At the GW (G0W0@PBE) level, wurtzite boron phosphide (+1% equibiaxial strain in (0001)) shows a calculated smallest direct gap of 3.550 eV. As measured, BP (F-43m) has a smallest direct gap of 4.25 eV (film, photo- and electroreflectance).

At the HSE06@PBE level, BrClTl2 (space group No. 166) shows a calculated smallest direct gap of 2.637 eV.

According to DFT (PBEsol), wurtzite gallium phosphide (space group No. 186) (-1% uniaxial strain parallel to [11-20]) has a calculated smallest direct gap of 1.309 eV. Experimentally, GaP (P63mc) has a band gap of 2.19 eV (nanostructure, film, 10 K, photoluminescence excitation).

According to r2SCAN meta-GGA, a two-dimensional structure of Cl6GeZn has a calculated smallest direct gap of 3.059 eV.

According to rSCAN, Al3AsGa3P5 (space group No. 156) (+1% equibiaxial strain in (0001)) has a calculated smallest direct gap of 1.672 eV.

According to PBE0@PBE, HgMgSeTe (space group No. 160) has a calculated smallest direct gap of 1.669 eV.

According to PW91, Bi2BrLuO4 (space group No. 123) (same cell size and shape as NdBi2O4Br) has a calculated smallest direct gap of 1.517 eV.

According to PW91, cubic zinc telluride has a calculated smallest direct gap of 1.065 eV. In experiments on ZnTe (F-43m), the band gap is 2.2 eV (sphalerite).